First-principles data

Q: What does PBEsol give for a free-standing 2D crystal of MoS₂Te₂W (remark: doubtful)?
A: The CBM depth below vacuum is 3.3 eV.

Q: What does LAK give for O₄SiZr [F-43m]?
A: The atomic volume is 23 Å³ per atom.
Experimentally, O4SiZr (I41/amd) has a volume of 10.94 Å³/atom (diffraction).

Task: estimate the rigid-ion Morse (force field) result for TiO2(B) [C2/m] (remark: doubtful: it relaxed to a cell whose proportions differ from the given one's by over 8%).
Answer: atomic volume 12 Å³ per atom
Measurements on TiO2 (P42/mnm) find a volume of 10.41 Å³/atom (diffraction).

Task: estimate the LDA result for MnFePtNi [Cmmm] (at 1.5 GPa).
Answer: distance from Mn to its farthest first-shell neighbor 2.103 angstrom and ΔV/V0 -0.601 %